With SevenNet-0 (machine-learned potential), we obtain for Ca2ZrRuO6 (C2/m) (remark: without LO-TO splitting) a top zone-centre optical mode of 721 cm^-1.

Calculations on BaSr2Hf3O9 (P-3m1) with MACE-MPA-0+D3(BJ) (machine-learned potential) (remark: without LO-TO splitting) yield a top zone-centre optical mode of 811 cm^-1.

Calculations on W6CoCu (Pm-3) with MACE-MPA-0 (machine-learned potential) (remark: without LO-TO splitting) yield a top zone-centre optical mode of 168 cm^-1.

With LDA, we obtain for GaAl2Sb3 (I-4m2) (remark: without LO-TO splitting) a top zone-centre optical mode of 343 cm^-1.

With PET-OMat-S (machine-learned potential), we obtain for Ni2HgSi (P4/mmm) (at 12 GPa) (remark: without LO-TO splitting) a top zone-centre optical mode of 352 cm^-1.

Calculations on tetragonal WSi2 (-2.25% uniaxial strain along [100]) with PET-OMAD-S (machine-learned potential) (remark: without LO-TO splitting) yield a top zone-centre optical mode of 424 cm^-1. Experimentally, WSi2 (I4/mmm) has a highest zone-centre phonon of 450 cm⁻¹ (film, Raman scattering).

Calculations on ordered Sn0.25Ge0.25Si0.5O2 (I-4m2) with PBEsol (remark: without LO-TO splitting) yield a top zone-centre optical mode of 1046 cm^-1.

Calculations on YGaN2 (P-4m2) with PBE (remark: without LO-TO splitting) yield a top zone-centre optical mode of 583 cm^-1.

With LDA, we obtain for hcp Zr (remark: without LO-TO splitting) a top zone-centre optical mode of 169 cm^-1.

Calculations on 2H-AgInO2 with PBEsol (remark: without LO-TO splitting) yield a top zone-centre optical mode of 640 cm^-1. When AgInO2 (3-layer polytype, R-3m) is measured, the highest zone-centre phonon is 614 cm⁻¹ (powder, Raman).

With EAM (force field), we obtain for TaW (Cmmm) (remark: without LO-TO splitting) a top zone-centre optical mode of 198 cm^-1.

Calculations on Mn2TlS2 (I4/mmm) with PBEsol (remark: without LO-TO splitting) yield a top zone-centre optical mode of 392 cm^-1.

With MACE-MPA-0 (machine-learned potential), we obtain for NiPbC (F-43m) (remark: without LO-TO splitting) a top zone-centre optical mode of 192 cm^-1.

With MACE-MPA-0 (machine-learned potential), we obtain for SrCaHf2O6 (P4/mmm) (remark: without LO-TO splitting) a top zone-centre optical mode of 826 cm^-1.

Calculations on hcp Mg (-0.8% biaxial strain in the (11-20) plane) with PBEsol (remark: without LO-TO splitting) yield a top zone-centre optical mode of 261 cm^-1. Experiment gives unstrained Mg (hcp, P63/mmc) a highest zone-centre phonon of 7.23 THz (290 K, Γ3+ mode, from force-constant fit to measured phonon data).

Calculations on BaLi2S2 (P-3m1) with PBEsol (remark: without LO-TO splitting) yield a top zone-centre optical mode of 396 cm^-1.

Calculations on TaNbS5 (Pmm2) with MACE-MPA-0 (machine-learned potential) (remark: without LO-TO splitting) yield a top zone-centre optical mode of 383 cm^-1.

Calculations on TiO2 (Pnma) with r²SCAN (remark: without LO-TO splitting) yield a top zone-centre optical mode of 1015 cm^-1. When TiO2 (rutile, P42/mnm) is measured, the highest zone-centre phonon is 826 cm⁻¹ (Raman-active B2g mode).

Calculations on AgTaS3 (R3c) with vdW-DF-cx (remark: without LO-TO splitting) yield a top zone-centre optical mode of 461 cm^-1.

Calculations on Ti2Nb3ZrN6 (P3m1) with SevenNet-l3i5 (machine-learned potential) (remark: without LO-TO splitting) yield a top zone-centre optical mode of 587 cm^-1.

Calculations on La2Ru3Fe3Si4 (P2/m) with PBEsol (remark: without LO-TO splitting) yield a top zone-centre optical mode of 450 cm^-1.

With LDA, we obtain for ordered Sn0.5Ge0.5O2 (Cmmm) (remark: without LO-TO splitting) a top zone-centre optical mode of 807 cm^-1.

With SevenNet-l3i5 (machine-learned potential), we obtain for La3ScO6 (R3) (remark: without LO-TO splitting) a top zone-centre optical mode of 552 cm^-1.

With optB88-vdW, we obtain for hcp Li (P63/mmc) (+2% uniaxial strain along [11-20], other dimensions held) (remark: without LO-TO splitting) a top zone-centre optical mode of 313 cm^-1.

With r²SCAN, we obtain for GaAl2As2Sb (P3m1) (remark: without LO-TO splitting) a top zone-centre optical mode of 376 cm^-1.

Calculations on hexagonal WN (P-6m2) (+3% biaxial strain in the (0001) plane, other dimensions held) with PET-MAD-S 1.6 (machine-learned potential) (remark: without LO-TO splitting) yield a top zone-centre optical mode of 390 cm^-1.

Calculations on AlBN2 (R3m) (+2% biaxial strain in the (0001) plane) with PET-OMat-S (machine-learned potential) (remark: without LO-TO splitting) yield a top zone-centre optical mode of 997 cm^-1.

With LDA, we obtain for Sc2InAlN4 (Pmmm) (remark: without LO-TO splitting) a top zone-centre optical mode of 668 cm^-1.

Calculations on SnSi3 (Fmm2) (+3% uniaxial strain along [001]) with GFN1-xTB (tight binding) (remark: without LO-TO splitting) yield a top zone-centre optical mode of 471 cm^-1.

Calculations on rock-salt NaF (Fm-3m) with PBE+D3(BJ) (remark: without LO-TO splitting) yield a top zone-centre optical mode of 253 cm^-1. As measured, NaF (Fm-3m) has a highest zone-centre phonon of 250.5 cm⁻¹.

Calculations on ordered W0.5Mo0.5 (Cmmm) (-1.5% biaxial strain in the (010) plane) with EAM (force field) (remark: without LO-TO splitting) yield a top zone-centre optical mode of 283 cm^-1.

Calculations on wurtzite BN with PET-OMAD-S+D3(BJ) (machine-learned potential) (remark: without LO-TO splitting) yield a top zone-centre optical mode of 1139 cm^-1. In experiments on BN (hexagonal, AA' stacking, P63/mmc), the highest zone-centre phonon is 1367 cm⁻¹ (infrared spectroscopy).